tetragonal Al$_{4}$ZnRh (I4$_{1}$/amd, #141) | DFT (PBEsol) | volume per atom: 17 Å^3/atom
Ni5Au (P4/mmm) | BLYP | volume per atom: 13 Å^3/atom
tetragonal CuPd$_{2}$Hf (I4/mmm, #139) | hybrid DFT (HSE06) | volume per atom: 15 Å^3/atom
tetragonal stannic oxide (SnO$_{2}$) (I$\bar{4}$, #82) | DFT (r2SCAN) | volume per atom: 24 Å^3/atom [experiment: SnO2 (P42/mnm): volume 11.91 Å³/atom (diffraction)]
NbPtSi (P63mc) | DFT-LDA | volume per atom: 15 Å^3/atom [experiment: NbPtSi (Pnma): volume 15.00 Å³/atom (diffraction)]
tetragonal NbTaTiC$_{3}$ (P4mm, #99) | DFT-LDA | volume per atom: 10 Å^3/atom
trigonal Al$_{4}$PAsSb$_{2}$ (P3m1, #156) | AM05 | volume per atom: 25 Å^3/atom
monoclinic Hg$_{2}$Cd$_{2}$SSe$_{2}$Te (C2, #5) | HISS+SOC | volume per atom: 29 Å^3/atom